DFT results

Task: estimate the DFT (PBE) result for Rh (metallic rhodium) (Fm-3m, #225) (remark: doubtful).
Answer: elastic modulus C12 179.3 GPa, Hill-averaged Poisson ratio 0.249 and longitudinal wave speed cL in a polycrystal 6.178 km/s
Measurements on it find a C12 of 193.5 GPa (single crystal, 300 K), a Poisson's ratio of 0.26 (fcc, 298 K, annealed) and a longitudinal speed of sound of 6190 m/s (fcc, 293 K).

Task: estimate the DFT (PBE) result for fcc nickel.
Answer: elastic modulus C12 158.7 GPa, elastic modulus C44 129.9 GPa, max. atomic spin moment ms 0.627 Bohr magnetons, Hill-averaged Poisson ratio 0.295, longitudinal wave speed cL in a polycrystal 5.996 km/s and vt (polycrystal) 3.235 km/s
In the lab, it shows a C12 of 147 GPa (single crystal, bulk value, ultrasonic), a C44 of 118.5 GPa (single crystal, 298 K, demagnetised), an ordered moment of 0.6 μB (for Ni, reduced to saturation at 0 K), a Poisson's ratio of 0.31 (fcc, 298 K), a longitudinal speed of sound of 5630 m/s (from measured elastic properties) and a transverse speed of sound of 2.96 km/s (293 K, isotropic solid).

Task: estimate the DFT (PBEsol) result for rocksalt chromium(III) nitride (Fm-3m, #225) (remark: not the ground state).
Answer: elastic modulus C12 94.94 GPa, elastic modulus C44 60.16 GPa, max. atomic spin moment ms 1.965 Bohr magnetons, Hill-averaged Poisson ratio 0.306, longitudinal wave speed cL in a polycrystal 7.156 km/s and vt (polycrystal) 3.780 km/s
When CrN (Fm-3m) is measured, the ordered moment is 2.4 μB (for Cr, in the orthorhombic phase below the Néel point, by neutron diffraction). When CrN (Fm-3m) is measured, the Poisson's ratio is 0.22 (film).

Task: estimate the DFT (PBE) result for Mn (elemental manganese) (Im-3m, #229) (remark: not the ground state).
Answer: elastic modulus C12 231.2 GPa, elastic modulus C44 137.9 GPa, max. atomic spin moment ms 0.816 Bohr magnetons and Hill-averaged Poisson ratio 0.394
When Mn (cubic) is measured, the Poisson's ratio is 0.24. When Mn (α (A12), I-43m) is measured, the ordered moment is 0.5 μB (for Mn, 24g2 site).

Task: estimate the DFT (PBE) result for GaCoFe2 (P4/mmm, #123).
Answer: elastic modulus C12 180.3 GPa, elastic modulus C13 140.9 GPa, elastic modulus C33 249.4 GPa, elastic modulus C44 98.93 GPa, max. atomic spin moment ms 2.476 Bohr magnetons and Hill-averaged Poisson ratio 0.341

Task: estimate the BLYP result for bcc Fe (Im-3m).
Answer: elastic modulus C12 124.4 GPa, elastic modulus C44 68.97 GPa and max. atomic spin moment ms 2.209 Bohr magnetons
As measured, Fe (Im-3m) has a C12 of 140 GPa (α, 298 K), a C44 of 116 GPa (α (ferrite), single crystal) and an ordered moment of 2.2 μB (for Fe, neutron scattering).

Task: estimate the DFT (PBEsol) result for hexagonal lutetium(III) oxide.
Answer: elastic modulus C12 158.2 GPa, elastic modulus C13 110.9 GPa, elastic modulus C33 199.6 GPa and elastic modulus C44 88.50 GPa

Q: What does DFT (PBE) give for B20 CoSi (P213) (remark: doubtful)?
A: The elastic modulus C12 is 145.5 GPa, the Hill-averaged Poisson ratio is 0.274 and the longitudinal wave speed cL in a polycrystal is 7.516 km/s.
Experimentally, it has a C12 of 131.3 GPa (single crystal, 300 K).

Task: estimate the r2SCAN meta-GGA result for AuTi (Pm-3m, #221) (on the lattice of TiZn).
Answer: elastic modulus C12 255.7 GPa, elastic modulus C44 117.7 GPa, max. atomic spin moment ms 0.773 Bohr magnetons and Hill-averaged Poisson ratio 0.420
As measured, unstrained AuTi (orthorhombic Pmma) has an ordered moment of 0.15 μB (for Ti, neutron diffraction).

Task: estimate the DFT (PBEsol) result for beta-cobalt metal.
Answer: elastic modulus C12 194.9 GPa, elastic modulus C44 164.1 GPa and max. atomic spin moment ms 1.584 Bohr magnetons
As measured, Co (Fm-3m) has a C12 of 160 GPa (298 K) and a C44 of 92 GPa (298 K). As measured, Co (cubic close-packed (fcc), nanocrystalline, Fm-3m) has an ordered moment of 1.8 μB (film, 21.6 nm, for Co, 300 K, SQUID magnetometry).

Task: estimate the DFT (PBE) result for Cu3Au-type Zn3Mn (remark: not the ground state).
Answer: elastic modulus C12 65.75 GPa, elastic modulus C44 67.33 GPa, max. atomic spin moment ms 2.879 Bohr magnetons, Hill-averaged Poisson ratio 0.265, longitudinal wave speed cL in a polycrystal 4.405 km/s and vt (polycrystal) 2.491 km/s
In the lab, Zn3Mn (α) shows an ordered moment of 2.5 μB (for Mn, neutron diffraction).

Task: estimate the DFT (PBEsol) result for NiAgCu2 (P-3m1).
Answer: elastic modulus C12 135.9 GPa, elastic modulus C13 99.69 GPa, elastic modulus C33 267.3 GPa, elastic modulus C44 42.26 GPa, ρ0λ averaged over transport directions 8.074 10⁻¹⁶ Ω m² and in-plane ρλ product 7.200 10⁻¹⁶ Ω m²

Q: What does DFT (PBE) give for ZrCrN2 (P4/mmm, #123)?
A: The elastic modulus C12 is 132.9 GPa, the elastic modulus C13 is 100.3 GPa, the elastic modulus C33 is 498.2 GPa, the elastic modulus C44 is 116.5 GPa, the max. atomic spin moment ms is 2.775 Bohr magnetons and the Hill-averaged Poisson ratio is 0.233.

Q: What does DFT (PBE) give for Cu3Au-type PtNi3?
A: The elastic modulus C12 is 165.2 GPa, the elastic modulus C44 is 121.9 GPa, the max. atomic spin moment ms is 0.719 Bohr magnetons, the Hill-averaged Poisson ratio is 0.306, the longitudinal wave speed cL in a polycrystal is 5.077 km/s and the vt (polycrystal) is 2.683 km/s.

Q: What does DFT (PBE) give for AlAgPtCo (P4mm, #99)?
A: The elastic modulus C12 is 91.51 GPa, the elastic modulus C13 is 141.4 GPa, the elastic modulus C33 is 132.5 GPa, the elastic modulus C44 is 75.74 GPa, the max. atomic spin moment ms is 1.077 Bohr magnetons and the free-carrier plasma energy averaged over all directions is 4.704 eV.

Q: What does DFT (PBEsol) give for C1b MnNiSb?
A: The elastic modulus C12 is 94.48 GPa, the elastic modulus C44 is 60.03 GPa, the max. atomic spin moment ms is 3.618 Bohr magnetons, the Hill-averaged Poisson ratio is 0.310, the longitudinal wave speed cL in a polycrystal is 5.043 km/s and the vt (polycrystal) is 2.648 km/s.
Experiment gives it an ordered moment of 3.85 μB (for Mn, XMCD sum rules).